Compound  Symmetry  Case  Functional  Remark  Result  experimental value
hexagonal Nb₃Te₄  P6₃/m  -  r²SCAN+rVV10  -  volume 26.0 Å³ per atom  volume 25.69 Å³/atom (diffraction)
tetragonal Ga₂ZnGeN₄  I-42m  -  G0W0 from r²SCAN (with r²SCAN's spin-orbit coupling added)  -  computed least direct gap by G0W0 with spin-orbit coupling 3.23 eV; computed excess of the least direct gap over the band gap by G0W0 with spin-orbit coupling 0.00 eV  -
orthorhombic VCr₂BaO₆  Cmc2₁  temperature: 300  Boltzmann equation in PET-OMat, on a structure that the potential relaxed and DFT didn't  without scattering by spins  lattice thermal conductivity along b at 300 K by the Boltzmann equation in a learned potential 7.63 W/(m K); lattice thermal conductivity along c at 300 K by the Boltzmann equation in a learned potential 2.69 W/(m K)  -
cubic SbB₃O₆  P2₁3  temperature: 300  Boltzmann equation in r²SCAN  -  mean width of the phonons, as a share of their frequency, at 300 K by the Boltzmann equation in r2SCAN 33.34 %  -
cubic AcAs  Fm-3m  temperature: 900, bands: hse06, carriers: electrons, doping: 19  phonons at Γ and the response to a field (r²SCAN)  -  static permittivity, as AMSET was given it 39.4; polar phonon's effective energy 22 meV  -
tetragonal Al₄GaCuSe₈  P-42m  -  DFT (r2SCAN)  -  bulk modulus 45 GPa  -
monoclinic AuCuAs₂Te₂  P2₁/c  -  r²SCAN+rVV10  -  volume 23.9 Å³ per atom  -
Cu3GeTa2NbO11  C2221  -  r²SCAN+U  -  shear modulus 46 GPa; Young's modulus 129 GPa  -
NiGeSi2O7  P1  temperature: 300  r²SCAN+U  -  share of the heat-carrying phonons' scattering that is by four-phonon collisions at 300 K by the Boltzmann equation in r2SCAN+U 5.0 %; free path beyond which half of the heat is carried at 300 K by the Boltzmann equation in r2SCAN+U 55.1 nm  -
Y2MnO5  C2/m  -  r²SCAN, from the elastic constants  -  longitudinal sound speed of a polycrystal 6.88 km/s; shear sound speed of a polycrystal 3.60 km/s; Debye temperature from the elastic constants 506 K  -
rhombohedral Ga₆LiSi  R-3m  temperature: 900, bands: hse06, carriers: electrons, doping: 19  phonons at Γ and the response to a field (r²SCAN+rVV10)  -  static permittivity, as AMSET was given it 24.3; polar phonon's effective energy 22 meV  -
Ca2GeO4  Pbca  (001) surface  DFT (r2SCAN)  -  ionization potential 4.54 eV  -